Simulation summary

Within r2SCAN+rVV10, C30H30Gd2N2O16 in P-1, #2 is found to have a mean electron effective mass of 30.00 m_e.

Within r²SCAN, La5MgIn6 in Immm, #71 is found to have a reflectance (450 nm) of 57 %, a reflectance (550 nm) of 63 %, a reflectance (633 nm) of 61 % and a reflectance (650 nm) of 60 %.

Within r²SCAN, Ti3Pt2Ga4 in C2/m, #12 is found to have an elastic constant (C46) of -7.0 GPa.

Li5HgCd4 in P4/mmm, #123 was studied in r²SCAN, where its reflectance (450 nm) equals 84 %, its reflectance (550 nm) equals 80 %, its reflectance (633 nm) equals 79 % and its reflectance (650 nm) equals 80 %.

Within r²SCAN, CaScSn2 in Amm2, #38 is found to have an interband ε2 (3 eV) of 14 and an interband ε2 (5 eV) of 8.9.

Ni2RuZn in P4/mmm, #123 was studied in r²SCAN, where its mean Bader charge (Ni) equals -0.09 e, its mean Bader charge (Ru) equals -0.02 e and its mean Bader charge (Zn) equals 0.21 e.

Within r²SCAN, La2FeAuN in P4/mmm, #123 is found to have an electrons per atom (filled shells, Au 5d) of 9.5, a band centre from the Fermi level (filled shells, Au 5d) of -4.90 eV, an electrons per atom (filled shells, N 2p) of 4.1 and a band centre from the Fermi level (filled shells, N 2p) of -4.27 eV.

CaCoSi3 in I4mm, #107 was studied in r²SCAN, where its states at the Fermi level equals 0.39 per eV per atom.

Within r²SCAN, Mo3Al4Ge2 in C2, #5 (remark: metallic, and in good metals electrons carry most of the heat) is found to have a bulk over shear modulus of 1.66, a longitudinal sound speed of 6.77 km/s, a transverse sound speed of 3.91 km/s, a mean sound speed of 4.34 km/s, a Debye temperature of 524 K and a minimum lattice thermal conductivity of 1.3 W/(m K).

Within r²SCAN, Y2IrPdSi4 in Amm2, #38 is found to have an interband ε2 (0.5 eV) of 47, an interband ε2 (0.75 eV) of 38, an interband ε2 (1 eV) of 29, an interband ε2 (1.25 eV) of 21, an interband ε2 (1.5 eV) of 17 and an interband ε2 (2 eV) of 13.

Within r2SCAN+rVV10, Zr3TeI7 in P3m1 is found to have an other spins edge below the valence band top of 1.13 eV and an other spins edge above the conduction band bottom of 0.38 eV.

Within r²SCAN, LaSc2Ge4 in Immm is found to have a colour CIELAB (L*) of 72, a colour CIELAB (a*) of 4, a colour CIELAB (b*) of -2 and a colour CIELAB (C*) of 5.

In the lab, Ba3Y4O9 (R3) shows a band gap of 5.59 eV (powder, diffuse reflectance). Ba3Y4O9 in R32, #155 was studied in GW (G0W0@r2SCAN), where its computed band gap equals 5.23 eV.

ScTi2Se4 in C2/m, #12 was studied in r²SCAN, where its field gradient Vzz (Sc) equals -2.49 ×10²¹ V/m², its field gradient's asymmetry (Sc) equals 0.02, its quadrupole coupling size (Sc) equals 13.3 MHz, its highest NQR line (Sc) equals 2.84 MHz, its field gradient Vzz (Ti) equals -2.02 ×10²¹ V/m² and its field gradient's asymmetry (Ti) equals 0.52.

Within r²SCAN, PdCrGeO6 in P42nm, #102 is found to have a volume of 9.8 Å³/atom.

Within r²SCAN, CoIn6Sn2 in P-62m is found to have a formation energy of 0.07 eV/atom.

Measurements on SrTeO4 (Pbcn) find a volume of 15.40 Å³/atom (295 K, diffraction). SrTeO4 in P2/c, #13 was studied in r²SCAN, where its volume equals 14.6 Å³/atom.

Within r²SCAN, AgNiTe in P4/nmm, #129 is found to have a permittivity at 633 nm (ε1) of 8.6 and a permittivity at 633 nm (ε2) of 7.3.

Within r2SCAN+rVV10, Cs2RbHoCl6 in P21/c, #14 is found to have a formation energy of -2.54 eV/atom.

Within r²SCAN, CaYPd5Ge2 in P4/mmm is found to have a permittivity at 633 nm (ε1) of -10 and a permittivity at 633 nm (ε2) of 15.

MgTaNbO6 in P21212, #18 was studied in r²SCAN, where its nearest neighbours (Nb–O) equals 1.80 Å, its nearest neighbours (Ta–O) equals 1.82 Å and its nearest neighbours (Mg–O) equals 2.06 Å.

Tl2PbPuSe4 in P2/m was studied in HSE, where its computed band gap equals 0.07 eV.

Within r2SCAN+rVV10, CsNaIrCl6 in P312 is found to have an electron mass (in the ab plane) of 12 m_e.

Ba3Zn2Al4 in C2/m, #12 was studied in r²SCAN, where its elastic constant (C11) equals 60.0 GPa, its elastic constant (C12) equals 21.1 GPa, its elastic constant (C13) equals 23.1 GPa, its elastic constant (C22) equals 82.1 GPa, its elastic constant (C23) equals 10.9 GPa and its elastic constant (C33) equals 70.4 GPa.

Within r²SCAN, VNi4Ge in C2/m (remark: metallic, and in good metals electrons carry most of the heat) is found to have a bulk over shear modulus of 2.93, a longitudinal sound speed of 6.01 km/s, a transverse sound speed of 2.91 km/s, a mean sound speed of 3.27 km/s, a Debye temperature of 434 K and a minimum lattice thermal conductivity of 1.3 W/(m K).

Within r²SCAN, the 121Sb Mössbauer spectrum of ZnSbF5 in C2/c is found to have an isomer shift against InSb (Sb) of -7.35 mm/s, a quadrupole coupling (Sb) of 11.02 mm/s, a field gradient Vzz (Sb) of -25.1 ×10²¹ V/m² and a field gradient's asymmetry (Sb) of 0.54.

Zn4MnS5 in Cm was studied in r²SCAN, where its shear modulus equals 31.0 GPa, its Young's modulus equals 81.6 GPa, its Poisson ratio equals 0.32, its density equals 3.97 g/cm³, its hydrostatic bulk modulus equals 74.7 GPa and its universal anisotropy index equals 0.87.

KTlTcBr6 in P-31c was studied in r2SCAN+rVV10, where its quadrupole coupling size (Br) equals 252 MHz and its highest NQR line (Br) equals 127 MHz.

Within r²SCAN, Mg2VRh3 in P4/mmm, #123 is found to have a plasma frequency of 3.01 eV, a rms Fermi velocity of 2.70 ×10⁵ m/s, a resistivity times mean free path of 17.2 ×10⁻¹⁶ Ω m², a lowest plasma frequency of 2.19 eV, a highest plasma frequency of 3.35 eV and a resistivity times mean free path along best axis of 13.8 ×10⁻¹⁶ Ω m².

Within r2SCAN+U, FeRu2O6 in P42/mnm is found to have an interband ε2 (3 eV) of 8.2 and an interband ε2 (5 eV) of 5.2.

Within r²SCAN, Ca2Pd5Pt5 in Pmmm is found to have a plasma frequency of 4.54 eV, a rms Fermi velocity of 4.72 ×10⁵ m/s, a resistivity times mean free path of 12.2 ×10⁻¹⁶ Ω m², a lowest plasma frequency of 3.88 eV, a highest plasma frequency of 5.01 eV and a resistivity times mean free path along best axis of 8.82 ×10⁻¹⁶ Ω m².

Within r2SCAN+rVV10 shifted to the HSE06 gap, Li2AgPuCl8 in P-1, #2 is found to have a computed onset above band gap of 0.09 eV, an onset of direct absorption at 10 per μm of 1.58 eV, a direct absorption at 589 nm of 2.9 per μm and an efficiency of an ideal solar cell 0.5 μm thick by direct absorption of 26.5 %.